Crystal & Space group & Theory & Result & lab value \\
\hline
Ba₂PbO₃ & P2₁/c & HSE06 & Young's modulus calculated with HSE06 60 GPa; HSE06 shear modulus G 23 GPa; bulk modulus 47.9 GPa & - \\
Mn2Ti3O8 & Pmna & HSE06 & Young's modulus calculated with HSE06 116 GPa; shear elastic modulus 42.8 GPa; HSE06 bulk modulus 139 GPa & - \\
TiSn2O4 & P42/mbc & HSE06 & Young's modulus calculated with HSE06 55 GPa; shear elastic modulus 20 GPa; bulk modulus 73 GPa; Debye temperature 261.3 K & - \\
Gd2TeO6 & P212121 & HSE06 & Young's modulus calculated with HSE06 164 GPa; HSE06 shear modulus G 63 GPa; HSE06 bulk modulus 136 GPa; specific modulus of elasticity 22.6 GPa cm³/g & - \\
SrLa2Al2O7 & Cmmm & HSE06 & Young's modulus calculated with HSE06 270 GPa; shear elastic modulus 108 GPa; bulk modulus 177 GPa; Debye temperature 605 K & SrLa2Al2O7 (I4/mmm): shear modulus = 100 GPa, bulk modulus = 137 GPa; SrLa2Al2O7 (I4/mmm): Debye temperature = 586 K (polycrystal, 88.1% dense, from elastic constants, ultrasonic sound velocities) \\
Ti₂VO₅ & C2/c & HSE06 & Young's modulus calculated with HSE06 225 GPa; HSE06 shear modulus G 87 GPa; HSE06 bulk modulus 188 GPa; specific modulus of elasticity 50.7 GPa cm³/g & - \\
Al₂VO₅ & Cmcm & HSE06 & Young's modulus calculated with HSE06 253 GPa; shear elastic modulus 98.2 GPa; HSE06 bulk modulus 197 GPa; Poisson ratio ν of the polycrystalline aggregate 0.287 & - \\
Mg3WO6 & R3 & HSE06 & Young's modulus calculated with HSE06 207 GPa; HSE06 shear modulus G 81 GPa; bulk modulus 153 GPa & - \\
RbCr3O8 & C2/m & HSE06 & Young's modulus calculated with HSE06 47 GPa; HSE06 shear modulus G 19 GPa; bulk modulus 30.2 GPa & - \\
CuMn₂V₃(PO₄)₆ & P1 & HSE06 & Young's modulus calculated with HSE06 120 GPa; shear elastic modulus 44.5 GPa; HSE06 bulk modulus 133 GPa & - \\
Zr3N4 & Pnma & HSE06 & Young's modulus calculated with HSE06 261 GPa; shear elastic modulus 101.1 GPa; HSE06 bulk modulus 211 GPa; Poisson ratio ν of the polycrystalline aggregate 0.294 & Zr3N4 (Pnma): Young's modulus = 171.5 GPa (film, mean of five paired hardness and modulus readings); Zr3N4 (cubic (c-Zr3N4), I-43d): bulk modulus = 219 GPa \\
ThSiO4 & I41/amd & HSE06 & Young's modulus calculated with HSE06 167 GPa; HSE06 shear modulus G 62 GPa; HSE06 bulk modulus 177 GPa; specific modulus of elasticity 25.0 GPa cm³/g & - \\